First-principles data

2H-WSe2 (P63/mmc) (-2.25% biaxial strain in the (0001) plane) was studied in r²SCAN+rVV10 (remark: without LO-TO splitting), where its top optical phonon equals 315 cm-1. Measurements on unstrained WSe2 (P63/mmc) find a highest zone-centre phonon of 310 cm⁻¹ (resonant Raman scattering).
SiO2 (P6322) (at 4 GPa) was studied in MACE-MPA-0 (machine-learned potential) (remark: without LO-TO splitting), where its top optical phonon equals 1263 cm-1. As measured, SiO2 (rutile (stishovite), P42/mnm) at ambient pressure has a highest zone-centre phonon of 967 cm⁻¹ (Raman scattering).
Within r2SCAN, VNbC₂ (P6̄m2, no. 187) (-3% biaxial strain in the (0001) plane) (remark: without LO-TO splitting) is found to have a top optical phonon of 718 cm-1.
Sn₃STe₂ (P3̄m1, no. 164) was studied in WC (remark: without LO-TO splitting), where its top optical phonon equals 182 cm-1.
Within PBE, AgPd₆AuSn₄ (P3̄m1, no. 164) (remark: without LO-TO splitting) is found to have a top optical phonon of 167 cm-1.
Within PBE, WP (P6̄m2, no. 187) (+1.5% biaxial strain in the (0001) plane) (remark: without LO-TO splitting) is found to have a top optical phonon of 390 cm-1.
YS (Fm3̄m, no. 225) (on the lattice of YSe) was studied in LDA (remark: without LO-TO splitting), where its top optical phonon equals 238 cm-1.
CuAu-ordered Ga₀.₅Al₀.₅N was studied in PBEsol (remark: without LO-TO splitting), where its top optical phonon equals 689 cm-1.
Within PET-OMat-S+D3(BJ) (machine-learned potential), anatase (TiO₂) (+1% uniaxial strain along [110]) (remark: without LO-TO splitting) is found to have a top optical phonon of 616 cm-1. When unstrained TiO2 (anatase, I41/amd) is measured, the highest zone-centre phonon is 639 cm⁻¹ (powder, Raman).
In₂AlPSb₂ (I4̄m2, no. 119) was studied in LDA (remark: without LO-TO splitting), where its top optical phonon equals 333 cm-1.
Within LDA, calcite (CaCO₃) (remark: without LO-TO splitting) is found to have a top optical phonon of 1469 cm-1. In the lab, CaCO3 (calcite, R-3c) shows a highest zone-centre phonon of 1440 cm⁻¹ (powder, film, micro-Raman).
Within PBE, PtP₂ (C2/c, no. 15) (remark: without LO-TO splitting) is found to have a top optical phonon of 475 cm-1.
Within SevenNet-0 (machine-learned potential), TiW (Pm-3m) (remark: without LO-TO splitting) is found to have a top optical phonon of 162 cm-1.
AuNiSn2 (P-31m) was studied in PBE (remark: without LO-TO splitting), where its top optical phonon equals 225 cm-1.
Au3Pb (Fm-3m) was studied in PET-OMat-S (machine-learned potential) (remark: without LO-TO splitting), where its top optical phonon equals 87 cm-1.
GaAlNP (R3m, no. 160) (at 5 GPa) was studied in PET-MAD-S 1.6 (machine-learned potential) (remark: without LO-TO splitting), where its top optical phonon equals 711 cm-1.